Compound	Symmetry	Theory	Remark	Result	measured
Cr₂P₂O₇	C2/c	r2SCAN+U	-	largest atom-resolved magnetic moment 3.07 μB; magnetization 0.00 T; energy of the lowest non-ferromagnetic order relative to the ferromagnetic state -8 meV per magnetic atom	-
Mn₅GeO₁₂	Cmmm	HSE06	-	largest atom-resolved magnetic moment 2.54 μB; magnetization 0.21 T; energy of the lowest non-ferromagnetic order relative to the ferromagnetic state -22 meV per magnetic atom	-
CuSc₆N₄	I4/mmm	r²SCAN	the magnetic order is undecided	largest atom-resolved magnetic moment 0.09 μB; magnetization 0.07 T; abs(P(EF)) 6 %	-
spinel Co₃O₄	-	r2SCAN+U	-	largest atom-resolved magnetic moment 2.45 μB; magnetization 0.00 T; energy of the lowest non-ferromagnetic order relative to the ferromagnetic state -17 meV per magnetic atom	ordered moment 3.26 μB (spinel, for Co, 4.2 K, Co2+ on tetrahedral A sites)
FeAl₂N₃	I-4m2	r²SCAN	-	largest atom-resolved magnetic moment 3.35 μB; magnetization 0.00 T; energy of the lowest non-ferromagnetic order relative to the ferromagnetic state -606 meV per magnetic atom	-
alpha-VO(SO₄)	-	r2SCAN+U	the magnetic order is undecided	largest atom-resolved magnetic moment 0.73 μB; magnetization 0.15 T; energy of the lowest non-ferromagnetic order relative to the ferromagnetic state 0.0 meV per magnetic atom	-
CaNbO3	Pnma	r²SCAN	the magnetic order is undecided	largest atom-resolved magnetic moment 0.16 μB; magnetization 0.00 T; abs(P(EF)) 0.00 %; energy of the lowest non-ferromagnetic order relative to the ferromagnetic state -4 meV per magnetic atom	-
Cu₇O₈	Immm	r²SCAN	-	largest atom-resolved magnetic moment 0.72 μB; magnetization 0.08 T; abs(P(EF)) 14 %; energy of the lowest non-ferromagnetic order relative to the ferromagnetic state -25 meV per magnetic atom	-
Mn2Co4AlSn	R-3m	r²SCAN	-	largest atom-resolved magnetic moment 3.11 μB; magnetization 1.12 T; abs(P(EF)) 34 %; energy of the lowest non-ferromagnetic order relative to the ferromagnetic state 23 meV per magnetic atom	-
Ni₆Fe₃S₈	R-3m	r²SCAN	-	largest atom-resolved magnetic moment 3.09 μB; magnetization 0.00 T; abs(P(EF)) 0.00 %	-
TiNb₂	Fd-3m	r²SCAN	-	largest atom-resolved magnetic moment 0.79 μB; magnetization 0.23 T; abs(P(EF)) 47 %; energy of the lowest non-ferromagnetic order relative to the ferromagnetic state 36 meV per magnetic atom	-
V₂Si₃O₉	P321	r2SCAN+U	-	largest atom-resolved magnetic moment 1.47 μB; magnetization 0.00 T; energy of the lowest non-ferromagnetic order relative to the ferromagnetic state -110 meV per magnetic atom	-
TmMn₆GaGe₅	Cmm2	r²SCAN	4f moments left out	largest atom-resolved magnetic moment 3.38 μB; magnetization 0.00 T; abs(P(EF)) 0.00 %; energy of the lowest non-ferromagnetic order relative to the ferromagnetic state -22 meV per magnetic atom	-
Mg₃VS₄	R-3m	r2SCAN+rVV10	-	largest atom-resolved magnetic moment 2.39 μB; magnetization 0.00 T; energy of the lowest non-ferromagnetic order relative to the ferromagnetic state -105 meV per magnetic atom	-
NaCa₃Ni₄H₁₂	Im-3m	r²SCAN	the magnetic order is undecided	largest atom-resolved magnetic moment 0.13 μB; magnetization 0.00 T; abs(P(EF)) 0.00 %; energy of the lowest non-ferromagnetic order relative to the ferromagnetic state 0.0 meV per magnetic atom	-
V2SiO4	Pnma	r2SCAN+U	the magnetic order is undecided	largest atom-resolved magnetic moment 2.27 μB; magnetization 0.00 T; energy of the lowest non-ferromagnetic order relative to the ferromagnetic state -66.8 meV per magnetic atom	-
Cr₃Co₂SiN	Fd-3m	r²SCAN	the magnetic order is undecided	largest atom-resolved magnetic moment 1.94 μB; magnetization 0.00 T; abs(P(EF)) 0.00 %; energy of the lowest non-ferromagnetic order relative to the ferromagnetic state -56 meV per magnetic atom	-
CoO₂	Pnma	r²SCAN	-	largest atom-resolved magnetic moment 0.61 μB; magnetization 0.00 T; abs(P(EF)) 0.00 %; energy of the lowest non-ferromagnetic order relative to the ferromagnetic state -14 meV per magnetic atom	-
NaLa₂Y	R-3m	r²SCAN	-	largest atom-resolved magnetic moment 0.18 μB; magnetization 0.00 T; abs(P(EF)) 0.00 %; energy of the lowest non-ferromagnetic order relative to the ferromagnetic state -48.5 meV per magnetic atom	-
cubic perovskite SrCoO₃	-	r²SCAN	-	largest atom-resolved magnetic moment 2.20 μB; magnetization 0.61 T; abs(P(EF)) 63 %; energy of the lowest non-ferromagnetic order relative to the ferromagnetic state 35 meV per magnetic atom	ordered moment 2.5 μB (cubic perovskite, single crystal, for Co, high-pressure synthesis), net moment 0.5 μB/atom (on a bulk sample)
LuMgCrO₄	Imma	r²SCAN	-	largest atom-resolved magnetic moment 2.42 μB; magnetization 0.00 T; energy of the lowest non-ferromagnetic order relative to the ferromagnetic state -17 meV per magnetic atom	-
PbLuMn₂Te₈	P3m1	r2SCAN+rVV10	the magnetic order is undecided	largest atom-resolved magnetic moment 4.33 μB; magnetization 0.00 T; abs(P(EF)) 0.00 %; energy of the lowest non-ferromagnetic order relative to the ferromagnetic state -1 meV per magnetic atom	-
BaSr₃Cu₂O₆	Pmm2	r²SCAN	-	largest atom-resolved magnetic moment 0.45 μB; magnetization 0.00 T; energy of the lowest non-ferromagnetic order relative to the ferromagnetic state -68 meV per magnetic atom	-
Li2CuO3	C2/m	r2SCAN+U	the magnetic order is undecided	largest atom-resolved magnetic moment 0.58 μB; magnetization 0.23 T; abs(P(EF)) 100 %; energy of the lowest non-ferromagnetic order relative to the ferromagnetic state 3 meV per magnetic atom	-
TiNb4V3O10	C2/c	r2SCAN+U	-	largest atom-resolved magnetic moment 2.22 μB; magnetization 0.00 T; energy of the lowest non-ferromagnetic order relative to the ferromagnetic state -180 meV per magnetic atom	-
Ca₂CuWO₆	P-1	r2SCANh	-	largest atom-resolved magnetic moment 0.73 μB; magnetization 0.00 T; energy of the lowest non-ferromagnetic order relative to the ferromagnetic state -10 meV per magnetic atom	-
TiTa₇	R-3m	r²SCAN	the magnetic order is undecided	largest atom-resolved magnetic moment 0.44 μB; magnetization 0.06 T; abs(P(EF)) 1 %; energy of the lowest non-ferromagnetic order relative to the ferromagnetic state 0.0 meV per magnetic atom	-
Mn7CoBi4Sb4	C2/m	r²SCAN	-	largest atom-resolved magnetic moment 4.01 μB; magnetization 0.91 T; abs(P(EF)) 19 %; energy of the lowest non-ferromagnetic order relative to the ferromagnetic state 53 meV per magnetic atom	-
CaMgMn₂O₄	R-3m	r²SCAN	-	largest atom-resolved magnetic moment 4.20 μB; magnetization 0.00 T; energy of the lowest non-ferromagnetic order relative to the ferromagnetic state -37 meV per magnetic atom	-
Ni₆GeO₈	Fm-3m	r2SCAN+U+rVV10	-	largest atom-resolved magnetic moment 1.66 μB; magnetization 0.00 T; energy of the lowest non-ferromagnetic order relative to the ferromagnetic state -102 meV per magnetic atom	-
Ni₂InO₄	R-3m	HSE06	the magnetic order is undecided	largest atom-resolved magnetic moment 1.71 μB; magnetization 0.00 T; energy of the lowest non-ferromagnetic order relative to the ferromagnetic state -64 meV per magnetic atom	-
CuMoO₄	P2₁/c	r2SCAN+U	-	largest atom-resolved magnetic moment 0.72 μB; magnetization 0.00 T; energy of the lowest non-ferromagnetic order relative to the ferromagnetic state -3 meV per magnetic atom	-